Calculated properties

cubic Br6Cs3Y (space group Fm-3m), at p = 6 GPa; PBEsol; computed Eg^dir 4.224 eV
beta-MoSi2 (space group P6_222), under biaxial strain of +3% in the (0001) plane; PBE; unit-cell edge length a 4.756 Å; lattice parameter c 6.503 Å; density 5.948 g/cm^3; mean NN distance 2.560 Å; minimum distance from Si to its nearest neighbors 2.553 Å; maximum distance from Si to its first-shell neighbors 2.771 Å [experiment: unstrained MoSi2 (C40, hexagonal, P6222): density 6.29 g/cm³ (X-ray); unstrained MoSi2 (CrSi2 type, hexagonal, P6222): a = 4.596, c = 6.55 Å (300 K)]
cubic perovskite BaO3Ti, under biaxial strain of +2.4% in the (001) plane; PBE; volume 13.5 Å^3/atom [experiment: unstrained BaO3Ti (Pm-3m): volume 13.61 Å³/atom (diffraction)]
HfZrO4 (space group Cmmm), -1.6% uniaxial strain along [001]; PBEsol; energy relative to the unstrained structure 3.945 meV/atom; uniaxial normal stress (compression negative) -6.176 GPa
monoclinic CGe5Si4Sn2 (space group Cm); PBE; formation energy per atom 0.26 eV/atom
tetragonal Ba2HfTe4 (space group I4/mmm), under biaxial strain of +1.6% in the (001) plane; PET-OMat-S (machine-learned potential); energy relative to the unstrained structure 4.070 meV/atom; mean in-plane stress σ∥ (positive = tensile) 1.027 GPa
orthorhombic O5Sc2Ti (space group Cmc2_1); PBEsol; unit-cell edge length a 3.833 Å; unit-cell edge length b 10.11 Å; lattice parameter c 10.19 Å; density 3.665 g/cm^3; mean NN distance 1.956 Å
rhombohedral Al3In5P8 (space group R3m), R3m ordering, 12% unlike pairs; SevenNet-0 (machine-learned potential); formation energy per atom -0.35 eV/atom
tetragonal O2SnZn (space group P4mm); PBEsol+D3(BJ) (remark: doubtful); hole conductivity effective mass (directional harmonic mean) 0.990 m₀
trigonal C2SiTa (space group P3m1), P3m1 ordering, 38% unlike pairs; PET-OMAD-S (machine-learned potential); compression modulus 203 GPa
trigonal GeSe3Sn2 (space group P-3m1), under biaxial strain of -2.25% in the (0001) plane; HSE06; computed energy band gap 0.00 eV
rhombohedral AlCdInO4 (space group R3m); PBE; effective mass of electrons 0.21 m₀
cubic Ge6Hf4Ni7 (space group Im-3m), +1.6% [001] uniaxial strain, lateral dimensions fixed; LDA; near-Fermi-level density of states (DOS, window half-width ≈ 0.4 eV) 0.741 states/eV per atom
monoclinic Ge4PdPt2Ru (space group Pm); PBEsol; near-Fermi-level density of states (DOS, window half-width ≈ 0.2 eV) 0.251 states/eV per atom
monoclinic O8ScTa2Y (space group P2), under biaxial strain of -0.75% in the (010) plane; PET-OMat-S (machine-learned potential); energy relative to the unstrained structure 1.335 meV/atom; mean in-plane stress σ∥ (positive = tensile) -2.285 GPa
dhcp Al (space group P63/mmc); r2SCAN; volume 15.9 Å^3/atom [experiment: Al (Fm-3m): volume 16.41 Å³/atom (diffraction)]